formula & space group & case & functional & V/N [Å3/atom] & measured \\
\hline
CdPbSSe & R3m & +2% biaxial strain in the (10-10) plane & rev-vdW-DF2 & 26.0 & - \\
ordered W$_{0.25}$Mo$_{0.75}$ & Cmmm, orthorhombic & - & EAM (force field) & 15.7 & - \\
Si$_3$GeSn$_2$ & I$\bar{4}$m2, tetragonal & under 1 GPa pressure & DFT (PBE) & 25.5 & - \\
LaNi$_2$Ge$_2$ & I4/mmm, tetragonal & - & PET-OMat-S (machine-learned potential) & 17.5 & - \\
dilithium manganese silicate & Fmm2, orthorhombic & biaxial ε$_∥$ = +1%, (100) plane & DFT (PBEsol) & 10.5 & unstrained Li2MnSiO4 (Pmn21): volume = 10.52 Å³/atom (295 K, diffraction) \\
Al$_6$N$_5$P & P3m1, trigonal & biaxial ε$_∥$ = -1%, (0001) plane & DFT (PBEsol) & 11.6 & - \\
RuCo$_3$Si$_8$ & R$\bar{3}$m, rhombohedral & - & PET-OMAD-S (machine-learned potential) & 13.0 & - \\
La$_3$YAl$_4$O$_{12}$ & Im$\bar{3}$m, cubic & under 3 GPa pressure & PET-OMat-S (machine-learned potential) & 10.7 & - \\
SnGeTe2 & C2/m & C2/m order & PET-MAD-S 1.6 (machine-learned potential) & 29.8 & - \\
Ta2O5 & Cmmm & - & MACE-MPA-0 (machine-learned potential) & 14.2 & Ta2O5 (Pmmm): volume = 12.73 Å³/atom (diffraction) \\
PbSiO$_4$ & C222$_1$, orthorhombic & - & DFT (PBE) & 18.5 & - \\
Ga$_3$Al$_5$N$_3$As$_5$ & Cm, monoclinic & - & PET-OMat-S (machine-learned potential) & 19.0 & - \\